1. TiSi, thin film exposing the (001) face, about 10 Å thick, with C for the outermost Si: PBEsol density of states within about 0.2 eV of the Fermi energy 0.724 states/eV per atom
2. NaLaHfZrO6 (I-4): PBE (remark: doubtful: the cell and its end members may not have kept one structure) energy of mixing ΔE_mix (reference states: NaLaHf2O6 and NaLaZr2O6, both in space group I-42m) 0.217 meV per atom
3. orthorhombic Hf2ZrC3 (010) surface (Immm), 9.3 Å film: PBEsol density of states within about 0.2 eV of the Fermi energy 0.157 states/eV per atom
4. Ba4As3 (I-43d): PBEsol cell length a 9.830 Å
5. cubic KF (Fm-3m): PET-OMat-S (machine-learned potential) cell volume per atom 20 Å^3/atom [lab value: volume = 19.11 Å³/atom (diffraction)]
6. hexagonal WMoSe2Te2 (P-6m2): PBE calculated largest energy gap near the Fermi level 0.800 eV, calculated energy of the lowest unoccupied state relative to the highest occupied state 0.800 eV
7. monoclinic InAl2Ga3N6 (Cm): PBE average distance from Ga to its 4 nearest neighbors 1.987 Å, average distance from Al to its 4 nearest neighbors 1.917 Å
8. Na3VO4 (I-42m), (100) surface, 7.5 Å film: PBEsol surface formation energy 0.8 J m-2
9. GeCr2SiSe6, point defect In_Si in a sheet, 1 in 4: r2SCAN net spin magnetic moment per cell 23 μB, largest on-site spin moment 2.959 μB
10. monoclinic Cd2Bi2S4IBr (Cm): PBEsol directionally averaged hole effective mass (harmonic mean) 1.101 mₑ, energy of mixing ΔE_mix (reference states: CdBiS2Br and CdBiS2I, both in space group C2/m) -1.109 meV per atom
11. SnGe3Se4 (Pm): rev-vdW-DF2 cell length a 4.406 Å, b 3.962 Å, cell parameter along the c axis 11.16 Å, mass density 5.561 g/cm^3, mean nearest-neighbor separation 2.617 Å, average distance from Se to its 3 nearest neighbors 2.659 Å
12. Co, thin film exposing the (111) face, about 10 Å thick, with Ru for the outermost Co: PBE density of states within about 0.2 eV of the Fermi energy 1.411 states/eV per atom, near-E_F spin polarization -25.85 %, largest on-site spin moment 1.559 μB
13. B20 MnSi (001) surface (P213), 8.9 Å film: LDA magnetization M 0.7 μB/atom
14. monoclinic SbBr3 (C2/m): vdW-DF cell volume per atom 39 Å^3/atom [lab value: SbBr3 (P212121): volume = 34.39 Å³/atom (diffraction)]
15. Cd5S2SeTe2 (R3m): PBEsol cell length a 4.347 Å, cell parameter along the c axis 53.40 Å, mass density 5.476 g/cm^3, mean nearest-neighbor separation 2.625 Å, smallest interatomic separation 2.531 Å
16. monoclinic CdTaVO6 (010) surface (Cm), 7.4 Å film: PBEsol EA 4.4 eV
17. cubic KBH4 (110) surface (F-43m), 11.9 Å film: RPBE+D3 surface formation energy 0.3 J m-2
18. trigonal ordered Sn0.25Si0.25Ge0.5 (P3m1), neutral point defect Vac_Ge (site 6 of 6), 36-atom cell: PBE avg. 1NN radial relaxation around the defect (+ outward, − inward) -0.413 Å, displacement d_max of the most displaced host atom 0.465 Å
19. trigonal GeBi4Te7 (P-3m1), point defect As_Te (site 2 of 4), 14.3% As: rev-vdW-DF2 cell length a 4.313 Å, cell parameter along the c axis 23.49 Å, mean dopant-site bond length (CN = 6) 3.026 Å, change in average atomic volume -5.444 %
20. rock-salt PbTe (Fm-3m), Ag substituting for Pb, 1 in 16: LDA calculated largest energy gap near the Fermi level 0.516 eV, calculated energy of the lowest unoccupied state relative to the highest occupied state 0.000 eV [lab value: undoped PbTe (Fm-3m): band gap = 0.31 eV (direct)]
21. tetragonal Ta2SiC (P4/mmm): PBE cell volume per atom 14 Å^3/atom
22. WTiSe4, atomically thin sheet: PBEsol work function Φ 5.5 eV
23. rhombohedral TaAsCl (R3m), atomically thin sheet, 3 layers: PBE+D3(BJ) cleavage energy 0.6 J m-2
24. zinc-blende ZnSe (110) surface, 6.1 Å film: PBE calculated minimum vertical band gap 1.906 eV [lab value: bulk ZnSe (F-43m): band gap = 2.67 eV (300 K, direct)]